Simulation summary

Within r2SCANh, Cd2GaNbO6 (P2_1/c, #14) is found to have a total (electronic + ionic) dielectric constant of 36.8. Within r2SCAN+U, with HSE06's ε∞, Be3FeO4 (P-43m, #215) is found to have a total (electronic + ionic) dielectric constant of 11.1. Within r2SCANh, ZnTiMoO6 (Pbcn, #60) is found to have a total (electronic + ionic) dielectric constant of 34.1. BiRuO4 (P2_1/c, #14) was studied in r2SCAN+U, with PBEsol+U's ε∞, where its total (electronic + ionic) dielectric constant equals 65.7. ruthenium monosilicide (F-43m, #216) was studied in HSE06+D3, where its total (electronic + ionic) dielectric constant equals 46.2. As measured, CrNbO4 (P42/mnm) has a static permittivity of 22 (ceramic, at 4 GHz). chromium orthoniobate (Pbcn, #60) was studied in PBEsol+U, where its total (electronic + ionic) dielectric constant equals 54.1. Within r2SCAN+U, with HSE06's ε∞, Cu2NiTiO4 (C2/m) is found to have a total (electronic + ionic) dielectric constant of 25.9. Within r²SCAN, RbBa2GeO4F (I4/mcm, #140) is found to have a total (electronic + ionic) dielectric constant of 12.3. As measured, CdSe (hexagonal, P63mc) has a static permittivity of 10.6 (298 K). rock-salt cadmium(II) selenide was studied in r2SCANh, where its total (electronic + ionic) dielectric constant equals 37.2. In the lab, CaMoO4 (scheelite, tetragonal, I41/a) shows a static permittivity of 10.79 (ceramic, microwave dielectric measurement). calcium molybdenum oxide (I4_1/amd, #141) was studied in HSE06, where its total (electronic + ionic) dielectric constant equals 8.7. B2P2O7F2 (R-3, #148) was studied in r²SCAN, where its total (electronic + ionic) dielectric constant equals 4.4. Sr18PdTi6Ge2O36 (Fmmm, #69) was studied in r²SCAN, where its total (electronic + ionic) dielectric constant equals 43.9. In experiments on RbNbO3 (Amm2), the static permittivity is 76 (powder, 200 K, dielectric measurement). rubidium niobate (P4mm, #99) was studied in r²SCAN, where its total (electronic + ionic) dielectric constant equals 30.2. Within r2SCAN+rVV10, Rb2ZrAs2 (Ibam) is found to have a total (electronic + ionic) dielectric constant of 12.1. Within r2SCANh, CdZnSi2As4 (I-4, #82) is found to have a total (electronic + ionic) dielectric constant of 12.4. indium(III) tungstate (Pm, #6) was studied in r²SCAN, where its total (electronic + ionic) dielectric constant equals 4.9. Within HSE06, SrMgBeAl2N4 (P2/m, #10) is found to have a total (electronic + ionic) dielectric constant of 15.2. Ba2MgB3C3O9N3 (R3, #146) was studied in HSE06, where its total (electronic + ionic) dielectric constant equals 8.2. CaSiAs2 (Pna21) was studied in r²SCAN, where its total (electronic + ionic) dielectric constant equals 14.4. Within r²SCAN, La4Sc3AlO12 (P-1) is found to have a total (electronic + ionic) dielectric constant of 30.9. Within r2SCAN+rVV10, InGe2P (Pmn21) is found to have a total (electronic + ionic) dielectric constant of 15.2. When MgTe (β, wurtzite, P63mc) is measured, the static permittivity is 6.1. NiAs-type magnesium telluride (P6_3/mmc, #194) was studied in HSEsol, where its total (electronic + ionic) dielectric constant equals 17.7. Within HSEsol, ordered Cd0.5Zn0.5P2 (C2, #5) is found to have a total (electronic + ionic) dielectric constant of 9.5. CsHgScSe3 (P3m1, #156) was studied in HSEsol, where its total (electronic + ionic) dielectric constant equals 13.5. Within r²SCAN, La8LuSc5Al2O24 (P-1, #2) is found to have a total (electronic + ionic) dielectric constant of 29.0. Li2MnF4 (P4_122, #91) was studied in r2SCAN+U, with HSE06's ε∞, where its total (electronic + ionic) dielectric constant equals 6.8. Within HSE06, K2Hf3O6(O2) (P21/m) is found to have a total (electronic + ionic) dielectric constant of 10.8. Within r²SCAN, Zr3SnO8 (I-42m, #121) is found to have a total (electronic + ionic) dielectric constant of 65.5. As measured, Ba(Ni0.5W0.5)O3 (alloy, Fm-3m) has a static permittivity of 18.1 (ceramic, at 8.22 GHz). double perovskite barium nickel tungstate was studied in r2SCAN+U, with HSE06's ε∞, where its total (electronic + ionic) dielectric constant equals 19.5. Experimentally, Ba5Ta4O15 (P-3m1) has a static permittivity of 30 (ceramic, microwave frequency). Within r2SCANh, hexagonal perovskite Ba5Ta4O15 is found to have a total (electronic + ionic) dielectric constant of 37.4. Within r²SCAN, PbLa4Ti4O15 (P-3c1, #165) is found to have a total (electronic + ionic) dielectric constant of 114.9. Within r2SCAN+U+rVV10, with HSE06's ε∞, Cu2SiF8 (C2/m, #12) is found to have a total (electronic + ionic) dielectric constant of 5.1.